First-principles data

Al2AsSb [P3m1] (+1% equibiaxial strain in (0001)) was studied in PBEsol, where its ΔE vs. the undeformed cell equals 2.060 meV atom⁻¹ and its average in-plane stress (tensile positive) equals 1.287 GPa.

Within RPBE, MnZn3 [P4/mmm] is found to have a calculated E_g of 0.00 eV.

rock-salt zirconium monocarbide [Fm-3m] was studied in PBE, where its compression modulus equals 224 GPa. When it is measured, the bulk modulus is 223 GPa (cubic, 293 K, polycrystal average from single-crystal data).

Within optB88-vdW, elemental silicon [Pm-3m] (initial structure: R-3m) is found to have a volume of 17.0 A^3/atom. In the lab, Si (Fd-3m) shows a volume of 20.02 Å³/atom (diffraction).

Within PBE, a sheet of HfTiSe2Te2 (+1% biaxial strain in its plane) (remark: doubtful) is found to have a N(E) within ~0.2 eV of E_F of 0.280 states/eV per atom.

Within LDA, geikielite (MgTiO3) [R-3] (remark: doubtful: it includes the strain energy of another functional's geometry) is found to have a ΔE relative to I4/mcm of -218.2 meV atom⁻¹.

MgZnO2 [Cmmm] (-0.8% equibiaxial strain in (001)) was studied in PBE, where its unit-cell parameter a equals 7.805 Å, its b-axis lattice constant equals 7.827 Å, its c equals 3.324 Å, its mass density equals 3.980 g/cm^3, its average nearest-neighbour interatomic distance equals 1.966 Å and its minimum distance from O to its nearest neighbors equals 1.955 Å.

Within PBEsol, BaSrHf2O6 [Fm-3m] is found to have a volume of 14.2 A^3/atom.

ZrTi5N6 [C2/m] (-3% equibiaxial strain in (001)) was studied in PET-OMat-S (machine-learned potential), where its ΔE vs. the undeformed cell equals 33.31 meV atom⁻¹ and its average in-plane stress (tensile positive) equals -18.84 GPa.

A nanosheet of GaSbSe3 (ε_biax = +3% in plane) was studied in PBE, where its ΔE vs. the undeformed cell equals 15.99 meV atom⁻¹ and its average in-plane stress σ_2D (+ tensile, − compressive) equals 3.672 N/m.

Within r2SCAN, InGaAl4As6 [C222] (-1.2% equibiaxial strain in (001)) (remark: doubtful) is found to have a CBM effective mass of 0.34 m₀.

Within MACE-MPA-0 (machine-learned potential), In2AsSb [P-4m2] is found to have a G_VRH of 18.38 GPa, a Hill-averaged Young's modulus of 48.57 GPa, an elastic stiffness coefficient c11 of 75.84 GPa, an elastic stiffness coefficient c12 of 22.95 GPa, an elastic stiffness coefficient c13 of 38.11 GPa and an elastic stiffness coefficient c33 of 58.37 GPa.